Compound; Space group; Case; Method; Remark; Result; measured
TiZr2Si2; P4/mbm; -; DFT (r2SCAN); -; DOS within ~0.2 eV of EF 0.930 states/eV per atom; -
Ni2Ga2Sn; P-3m1; under biaxial strain of -3% in the (0001) plane; DFT (r2SCAN); -; lattice strain perpendicular to the (0001) planes 2.605 %; -
Ba2ZnSeO6; Fm-3m; -; PET-MAD-S 1.6+D3(BJ) (machine-learned potential); -; lowest optical phonon frequency at Γ (imaginary shown as negative) 134.0 cm-1; -
In2TeS; P1; -; HSE06+D3(BJ); -; computed bandgap 1.46 eV; -
Pd2AuInSn; P3m1; -; MACE-MPA-0 (machine-learned potential); without LO-TO splitting; maximum zone-center phonon frequency (no LO-TO splitting) 177 cm-1; -
NiSe2; P-3m1; -; DFT (LDA); without LO-TO splitting; maximum zone-center phonon frequency (no LO-TO splitting) 275 cm-1; -
NbSi2; Cmcm; -; CHGNet 0.3.0 (machine-learned potential); -; average volume per atom 15.2 Å³ per atom; NbSi2 (P6222): volume = 14.60 Å³/atom (diffraction)
Mg2RuIn; Imm2; -; hybrid DFT (HSE06); -; computed bandgap 0.00 eV; -
HfFeNiSi2; I-4m2; uniaxial strain ∥ [001]: -0.8%; r2SCAN+SOC; -; average volume per atom 13.2 Å³ per atom; -
LiTaOsSi; F-43m; -; mBEEF; -; average volume per atom 13.4 Å³ per atom; -
Ta4Cr3; P6/mmm; -; HISS+SOC; -; compression modulus 242 GPa; -
FeN4; P-1; -; DFT (PBEsol); without LO-TO splitting; maximum zone-center phonon frequency (no LO-TO splitting) 1153 cm-1; -